DFT results

* half-Heusler FeTaSb: MACE-MPA-0 (machine-learned potential) cell volume per atom 17.2 A^3/atom
* ordered In0.5Al0.5N [P3m1, #156]: r2SCAN meta-GGA elastic stiffness coefficient c13 98.23 GPa, elastic stiffness coefficient c33 351.3 GPa, elastic stiffness coefficient c44 67.32 GPa, polycrystalline Poisson's ratio ν (Hill average) 0.291, Vickers hardness (empirical model) 12.37 GPa, longitudinal wave speed cL in a polycrystal 7.141 km s⁻¹
* HgMg2SeTe2 [I-4m2, #119], +3.6% (001) biaxial strain, out-of-plane dimension fixed: HSE06@PBE theoretical band gap 1.41 eV
* Mo2W2Ta [Fmm2, #42]: DFT (PBE) theoretical band gap 0.00 eV
* TaSbO5 [I4mm, #107]: DFT-LDA cell volume per atom 18.3 A^3/atom
* ScInO3 [P63/mmc, #194]: DFT (PBEsol) lowest optical phonon frequency at Γ (imaginary shown as negative) 69.33 cm⁻¹
* hcp vanadium: DFT (PBE) cell volume per atom 13.8 A^3/atom; vs lab value: V (Im-3m): volume 13.83 Å³/atom (diffraction)
* wurtzite cadmium telluride: DFT (PBEsol) compression modulus 42 GPa; vs lab value: CdTe (zincblende, F-43m): bulk modulus 42 GPa (powder, high-pressure XRD)
* ZrHf2S5Se [P3m1, #156], +1.5% (0001) biaxial strain, out-of-plane dimension fixed: r²SCAN+D3(BJ) average nearest-neighbor distance ⟨dNN⟩ 2.571 Å, shortest S–neighbor distance in the first coordination shell 2.542 Å, longest S–neighbour distance in the first coordination sphere 2.573 Å
* LiPt [P-6m2]: DFT (PBEsol) (remark: doubtful) c 4.215 Å; vs lab value: a = 2.728, c = 4.226 Å (diffraction)
* Mn5Ge3 [P63/mcm, #193]: AM05 (remark: doubtful: it includes the strain energy of another functional's geometry) formation energy from the elements -0.11 eV per atom
* NbNO [I41md], +2% uniaxial strain along [110], other dimensions held: DFT (PBEsol) E_strain 5.016 meV/atom, tension-positive uniaxial stress 6.503 GPa
* GaIn2N3 [Cm, #8]: HSE06+D4 theoretical minimum direct band gap 1.058 eV
* tungsten diphosphide [Pa-3, #205]: MACE-MPA-0 (machine-learned potential) cell volume per atom 17.8 A^3/atom; vs lab value: WP2 (Cmc21): volume 14.64 Å³/atom (diffraction)
* ordered HfTa0.5Nb0.5C2 [C2/m, #12], biaxially strained by +3% in the (001) plane: r2SCAN meta-GGA cell volume per atom 12.3 A^3/atom
* Ni4Pt [R-3m, #166], biaxially strained by -2% in the (0001) plane: DFT (PBE) cell volume per atom 11.8 A^3/atom
* ordered ZnSe0.4Te0.6 [C2/m, #12]: PET-OMAD-S (machine-learned potential) lowest optical phonon frequency at Γ (imaginary shown as negative) -57.87 cm⁻¹
* AgRbGeF6 [P3m1, #156]: vdW-DF (remark: doubtful: it relaxed to a cell whose proportions differ from the given one's by over 8%) electron effective mass 0.61 m0
* NbV [Cmmm]: vdW-DF-cx cell volume per atom 15.5 A^3/atom
* InGaAlN3 [P3m1]: DFT (PBEsol) electron effective mass 0.13 m0
* Hf3NbO8 [P-4m2], +2% biaxial strain in the (001) plane, other dimensions held: DFT (PBE) average nearest-neighbor distance ⟨dNN⟩ 2.080 Å, shortest Hf–neighbor distance in the first coordination shell 2.085 Å, longest Hf–neighbour distance in the first coordination sphere 2.086 Å
* Ni12FeMn3 [P4/mmm, #123], biaxially strained by +3% in the (001) plane: MEAM (force field) cell volume per atom 11.6 A^3/atom
* niobium phosphide [Fm-3m, #225]: DFT (PBEsol) (remark: without LO-TO splitting) highest phonon wavenumber at q = 0 (without LO–TO splitting) 303 cm⁻¹; vs lab value: NbP (I41md): highest zone-centre phonon 391 cm⁻¹ (single crystal, Raman at room temperature)
* VTaC2 [P4/mmm, #123]: DFT (PBE) density of states within about 0.2 eV of the Fermi energy 0.510 states/eV per atom, average band velocity magnitude at EF 5.165 10⁵ m/s